DFT results

TlBiS2 (#166), -3.6% uniaxial deformation along [11-20] | GGA-PBEsol (remark: without LO-TO splitting) | highest-frequency Γ mode without LO–TO splitting: 242 cm^-1
ordered Cd0.5Hg0.5Te (#156), +1% uniaxial deformation along [11-20] | GGA-PBEsol (remark: without LO-TO splitting) | highest-frequency Γ mode without LO–TO splitting: 142 cm^-1
GeSb2S4 (#119) | PET-OMat-S (machine-learned potential) (remark: without LO-TO splitting) | highest-frequency Γ mode without LO–TO splitting: 221 cm^-1
hexagonal-diamond Ge (#194) | GFN1-xTB (tight binding) (remark: without LO-TO splitting) | highest-frequency Γ mode without LO–TO splitting: 232 cm^-1; vs expt.: highest zone-centre phonon 299 cm⁻¹ (4-layer polytype, powder, Raman)
Bi (P4/nmm), at 3 GPa | GGA-PBE (remark: without LO-TO splitting) | highest-frequency Γ mode without LO–TO splitting: 74 cm^-1; vs expt.: Bi (phase not stated) at ambient pressure: highest zone-centre phonon 97 cm⁻¹ (single crystal, A1g mode, Raman spectroscopy)
Co9Mn5 (P3m1) | PET-OMat-S (machine-learned potential) (remark: without LO-TO splitting) | highest-frequency Γ mode without LO–TO splitting: 281 cm^-1
ε-FeSi-type NiSi | PET-OMAD-S (machine-learned potential) (remark: without LO-TO splitting) | highest-frequency Γ mode without LO–TO splitting: 380 cm^-1; vs expt.: NiSi (Pnma): highest zone-centre phonon 398 cm⁻¹ (film, Raman scattering at room temperature)
wurtzite InAs (P63mc) | LDA (remark: without LO-TO splitting) | highest-frequency Γ mode without LO–TO splitting: 222 cm^-1; vs expt.: InAs (P63mc): highest zone-centre phonon 217.2 cm⁻¹ (nanostructure, 78 K, Raman scattering)
CSi2N4 (#11), +1% uniaxial deformation along [010] | GGA-PBEsol (remark: without LO-TO splitting) | highest-frequency Γ mode without LO–TO splitting: 1197 cm^-1
InGaSSe (#187), (0001) in-plane biaxial strain of +1.5%, no out-of-plane cell relaxation | PET-OMAD-S+D3(BJ) (machine-learned potential) (remark: without LO-TO splitting) | highest-frequency Γ mode without LO–TO splitting: 314 cm^-1
BaTiS3 (R3m) | MACE-MPA-0 (machine-learned potential) (remark: without LO-TO splitting) | highest-frequency Γ mode without LO–TO splitting: 344 cm^-1; vs expt.: BaTiS3 (hexagonal room-temperature phase, P63cm): highest zone-centre phonon 385 cm⁻¹ (300 K, polarized Raman)
ZrSnS4 (#10), +1% uniaxial deformation along [001] | PET-OMAD-S+D3(BJ) (machine-learned potential) (remark: without LO-TO splitting) | highest-frequency Γ mode without LO–TO splitting: 336 cm^-1